Simulation summary

yttrium gallium aluminum nitride YGaAl2N4 in P-42m, No. 111, +0.5% uniaxial strain parallel to [001] by PBEsol → lattice constant a 4.591 Å, lattice constant c 4.702 Å, density 4.500 g/cm³, mean distance to the nearest neighbour 1.971 Å, shortest distance from Ga to its first shell of neighbours 2.001 Å, longest distance from Ga to its first shell of neighbours 2.001 Å
H4MgCdO4, sheet, +1% biaxial strain in its plane by PBEsol (remark: doubtful) → hole mass (harmonic mean over directions) 1.153 m_e
copper dialuminide in Fm-3m, No. 225, lattice fixed to that of AuAl2 by PET-OMAD-S (machine-learned potential) → bulk modulus 46 GPa; vs experiment: unstrained CuAl2 (I4/mcm): bulk modulus 117 GPa (powder, equation of state fit)
niobium monophosphide in P63/mmc, No. 194, NiAs-type before relaxation by PBEsol → bulk modulus 199 GPa; vs experiment: NbP (I41md): bulk modulus 207 GPa (synchrotron XRD in a diamond anvil cell)
barium hafnium oxide Ba4HfO6 in R-3c, No. 167, +0.5% (0001) biaxial strain by PET-OMat-S+D3(BJ) (machine-learned potential) → volume 19 Å³ per atom
Ru-Co compound RuCo in P3m1, No. 156, uniaxial [0001] strain of +1.6%, laterally clamped by PBEsol (remark: doubtful) → energy relative to the unstrained cell 4.479 meV/atom
NaHgP in P63mc by PBEsol → density 5.566 g/cm³, mean distance to the nearest neighbour 2.626 Å, lattice constant a 4.334 Å, lattice constant c 9.338 Å, mean distance from the Hg site to its 3 nearest neighbours 2.513 Å
α-SnO in P4/nmm, +1.5% biaxial strain in the (001) plane by LDA (remark: without LO-TO splitting) → highest zone-center phonon 447 cm⁻¹
tungsten chromium boride W3CrB8 in P3m1, No. 156 by SevenNet-l3i5 (machine-learned potential) → elastic constant C44 112.4 GPa
Sn2Ge5Si in Fmm2, No. 42 by LDA → calculated band gap 0.0 eV
lanthanum scandium sulfide LaScS3 in P3m1, No. 156 by SevenNet-l3i5 (machine-learned potential) (remark: doubtful: it relaxed to a cell whose proportions differ from the given one's by over 8%) → volume 24 Å³ per atom
CdZn3Se4 in Pmm2, +3.6% biaxial strain in the (100) plane by PBE+D3 → electron effective mass 0.06 electron masses